Computed values

Br$_{3}$Cl$_{3}$CsPtTl (R3m) by LDA => elastic constant C$_{33}$ 43.82 GPa, elastic constant C$_{44}$ 10.22 GPa
cubic rhenium(VI) oxide (Pm$\bar{3}$m), +1% biaxial strain in the (110) plane by TPSS => mean carrier speed at the Fermi energy 8.375 10⁵ m/s, energy relative to the unstrained structure 3.398 meV per atom, direction-averaged in-plane stress σ$_{ip}$ (positive for tension) 4.275 GPa
Cs$_{2}$F$_{2}$H$_{2}$Mg (I4/mmm), +3% uniaxial strain along [001] by PBEsol => energy relative to the unstrained structure 0.993 meV per atom, σ$_{uniaxial}$ (tensile > 0) 0.723 GPa
cubic perovskite lanthanum aluminum oxide by PBE+D3 => volume per atom 11.0 A^3/atom; vs observed: volume 11.08 Å³/atom (diffraction)
hcp cobalt metal (P6$_{3}$/mmc) by r2SCAN => density of electronic states g(E) within roughly 0.2 eV on either side of the Fermi level 0.788 states/eV per atom, electron spin polarization in an energy window around E$_{F}$ -68.95 %, isotropic shear modulus μ (Hill approximation) 79.46 GPa, VRH-averaged elastic modulus E 212.7 GPa, elastic constant C$_{11}$ 328.2 GPa, elastic constant C$_{12}$ 218.8 GPa; vs observed: shear modulus 77.3 GPa (ε, hcp), Young's modulus 200 GPa (hcp), C11 307.1 GPa (single crystal, 300 K), C12 165 GPa (single crystal, 298 K)
N$_{2}$NbTa (Imm2) by PBE => longest Nb bond length in the first coordination shell 2.235 Å
CoPtPd2Si4 (Pm), +3% uniaxial strain along [010] by r2SCAN => calculated bandgap 0.00 eV
H$_{2}$Hf$_{2}$Pd (I4/mmm), +3% biaxial strain in the (001) plane by PBE => volume per atom 12.8 A^3/atom
TiBrCl (Fddd) by PBE (remark: doubtful) => electron effective mass m* 1.69 m₀
CoNi$_{2}$PtSi$_{4}$ (Pm), -1.2% biaxial strain in the (001) plane by LDA => density of electronic states g(E) within roughly 0.2 eV on either side of the Fermi level 0.262 states/eV per atom, energy relative to the unstrained structure 3.968 meV per atom, direction-averaged in-plane stress σ$_{ip}$ (positive for tension) -4.348 GPa
BrCa$_{2}$Cl$_{5}$K$_{2}$ (Cmmm) by LDA (VWN) => calculated E$_{g}$ (direct) 4.176 eV
HfMo$_{2}$N$_{4}$W (P3m1), at 10 GPa by MS2 => density of electronic states g(E) within roughly 0.2 eV on either side of the Fermi level 0.338 states/eV per atom
Al$_{2}$C$_{4}$Ti$_{3}$V$_{3}$ (P3m1), +0.75% shear strain between [0001] and [1-100] by MACE-MPA-0 (machine-learned potential) => energy relative to the unstrained structure 0.265 meV per atom, σ$_{shear}$ 0.955 GPa
Ge3Si3N8 (C2) by PET-OMat-S (machine-learned potential) => lowest q = 0 optical phonon frequency ν$_{opt}$ (minus sign if imaginary) 180.6 cm-1
LiAgF2 (R-3m), -3% uniaxial strain along [1-100] by PBE => harmonic mean of the directional hole effective masses 1.134 m₀, energy relative to the unstrained structure 2.303 meV per atom, σ$_{uniaxial}$ (tensile > 0) -1.981 GPa
Mo$_{2}$NbTi (Imm2), +0.8% uniaxial strain along [100] by PET-OMat-S (machine-learned potential) => energy relative to the unstrained structure 0.665 meV per atom, σ$_{uniaxial}$ (tensile > 0) 1.634 GPa